tetragonal Mg2GeSe4 (space group I-42m, No. 121) / r2SCAN+SOC / spin splitting ΔE_VB: 24 meV / valence-band spin-splitting coefficient α: 0.27 eV Å / conduction-electron spin splitting: 0.00 meV
monoclinic Na3Fr2H5 (space group C2/m, No. 12) / HSE06 / calculated VBM–CBM gap: 4.0 eV
monoclinic PtPd8Sb2 (space group C2/m, No. 12) / r2SCAN / PDOS(E_F) of palladium 4d orbitals per eV per atom of Pd: 0.45 / PDOS(E_F) of platinum 5d orbitals per eV per atom of Pt: 1.12 / PDOS(E_F) of antimony 5s orbitals per eV per atom of Sb: 0.17 / PDOS(E_F) of antimony 5p orbitals per eV per atom of Sb: 0.41
tetragonal ZnNb5Sb2 (space group I4/mcm, No. 140) / r2SCAN / lightness in the CIE L*a*b* color space: 79 / CIE 1976 a* coordinate: 1 / b* coordinate in CIELAB colour space: 3 / chroma C*: 3
orthorhombic Cr3V (space group Immm, No. 71) / r2SCAN / absorptive part ε_2 of the interband dielectric function averaged from 800 to 2500 nm: 9.9
Na2FeAlO4 (space group P2/m) / r2SCAN+U / hole effective mass along [010]: 0.71 m_e
Mn3GaC2 (space group P63/mmc) / r2SCAN+SOC / magnetocrystalline anisotropy energy per unit volume: -0.66 MJ/m³ / magnetic anisotropy energy (MAE): -0.087 meV per magnetic atom
monoclinic ordered CuBr0.5Cl1.5 (space group C2/m, No. 12) / r2SCAN+rVV10 / conduction-band density-of-states effective mass: 9.2 m_e / effective density of states at the conduction band edge at room temperature: 7e+20 cm⁻³ / CB1–CB2 separation within the CBM spin channel: 0.11 eV / effective mass of a hole (m*_h): 1.0 m_e / hole DOS mass m_dh: 5.3 m_e / effective density of states in the valence band at room temperature: 3.1e+20 cm⁻³
tetragonal AlPd3Y2Si4 (space group P-4m2, No. 115) / r2SCAN / minimum Pd–Si interatomic distance: 2.40 Å / minimum Al–Si interatomic distance: 2.54 Å / minimum Y–Si interatomic distance: 3.02 Å
triclinic PdY6Br10 (space group P-1, No. 2) / r2SCAN+rVV10 shifted to the HSE06 gap / refractive index in the long-wavelength limit: 2.79 / electronic contribution to the dielectric constant: 7.80 / refractive index at 589 nm: 2.10 / long-wavelength Δn: 0.218 / birefringence Δn at 589 nm: 0.199 / direct optical absorption onset E_onset at 1 μm⁻¹: 0.86 eV
elpasolite UNaCs2Cl6 / r2SCAN+U / magnetic moment: 0.3 Bohr magnetons per atom
Ru9Zn7Sb8 (space group Fm-3m) / r2SCAN / lightness in the CIE L*a*b* color space: 72 / CIE 1976 a* coordinate: -3 / b* coordinate in CIELAB colour space: -2 / chroma C*: 3
tetragonal NbHf2B2 (space group P4/mbm, No. 127) / r2SCAN / calculated VBM–CBM gap: 0.0 eV
orthorhombic MnLaC2 (space group Amm2, No. 38) / r2SCAN / carbon 2p occupation number per atom: 3.2 / centroid of the occupied C 2p PDOS (E_F = 0): -4.55 eV
monoclinic AgCa2Si2 (space group C2/m, No. 12) / r2SCAN / ρ × λ (worst axis): 50.3 ×10⁻¹⁶ Ω m²
orthorhombic GaNdBaO4 (space group P212121, No. 19) / HSE06 (remark: 4f levels left out) / calculated minimum direct band gap: 5.49 eV
orthorhombic IrMn2 (space group Pnma, No. 62) / r2SCAN / normalized volume derivative of the magnetic moment, (V/M)(dM/dV): 0.80 / bulk modulus: 156 GPa
tetragonal ordered LaSb0.8P0.2 (space group I4/mmm, No. 139) / HSE06 / bandgap calculated with spin–orbit coupling (SOC): 0.00 eV
Ru2Ir (space group Cmcm) / r2SCAN / average Bader volume per Ru atom: 13.0 Å^3 / average Bader volume per Ir atom: 15.1 Å^3
ZrCr2 (space group I41/amd) / r2SCAN / magnitude of e²qQ/h at the Cr site: 9.18 MHz / max. NQR freq. (Cr): 5.01 MHz
monoclinic CoY3Si3 (space group C2/m, No. 12) / r2SCAN / plasma frequency ω_p: 1.35 eV / v_F,rms: 1.60 ×10⁵ m/s / ρ·λ: 53.4 ×10⁻¹⁶ Ω m² / ω_p,min: 1.01 eV / maximum plasma frequency: 1.50 eV / figure of merit ρλ along the optimal transport axis: 45.0 ×10⁻¹⁶ Ω m²
rhombohedral SnBi2Te4 (space group R-3m, No. 166) / r2SCAN+rVV10 / modulus of rigidity: 20.9 GPa / elastic modulus (E): 51.4 GPa / ν: 0.23 / calculated density: 7.29 g/cc / bulk modulus: 30.1 GPa / universal elastic anisotropy (A_U): 1.8 [expt.: density 7.49 g/cm³ (trigonal, calculated from lattice parameters), bulk modulus 35 GPa (synchrotron powder XRD in a diamond anvil cell)]
monoclinic Zn(BF4)2 (zinc tetrafluoroborate) (space group C2/m, No. 12) / r2SCAN+rVV10 / conduction-band density-of-states effective mass: 0.82 m_e / effective density of states at the conduction band edge at room temperature: 1.8e+19 cm⁻³ / CB1–CB2 separation: 4.47 eV / effective mass of a hole (m*_h): 13 m_e / hole DOS mass m_dh: 18 m_e / effective density of states in the valence band at room temperature: 1.9e+21 cm⁻³
monoclinic SnPdCa2O6 (space group P21/c, No. 14) / HSE06 / calculated VBM–CBM gap: 2.5 eV